{"formula": "C15 NaPt2", "xc": "PBEsol", "V/N [A^3/atom]": 17.4, "experiment": "volume = 17.45 Å³/atom (diffraction)"}
{"formula": "magnesium fluorotitanate", "sg": "Fm-3m", "xc": "LDA", "polycrystalline Poisson's ratio ν (Hill average)": 0.328, "polycrystalline longitudinal elastic wave velocity v_l [km s⁻¹]": 7.255, "polycrystalline transverse sound velocity [km s⁻¹]": 3.667, "Debye temperature from elastic constants [K]": 512.1}
{"formula": "MgZn2Sc2O6", "sg": "R3m", "xc": "PBEsol+U", "orientationally averaged effective hole mass (harmonic average) [m_e]": 1.088}
{"formula": "TiIrBi", "sg": "F-43m", "case": "at 2 GPa", "xc": "r²SCAN", "V/N [A^3/atom]": 20.3}
{"formula": "In2GaAl3Sb6", "sg": "P-4m2", "xc": "HSE06", "theoretical band-gap energy [eV]": 1.18}
{"formula": "K2ScInO4", "sg": "P2/m", "xc": "r²SCAN", "V/N [A^3/atom]": 14.1}
{"formula": "lithium indium ditelluride", "sg": "P-3m1", "case": "at 2 GPa", "xc": "HSE06", "remark": "without LO-TO splitting", "ω_max(Γ) [1/cm]": 267}
{"formula": "Ba3NF3", "sg": "P21/m", "xc": "HSE06", "theoretical band-gap energy [eV]": 2.30}